CH5ClNO3PZn (P21/c): calculated and measured properties

### Volume
| source | value | notes |
|---|---|---|
| r²SCAN+rVV10 | 10.8 Å³/atom | calculated |
| lab | 11.09 Å³/atom | diffraction |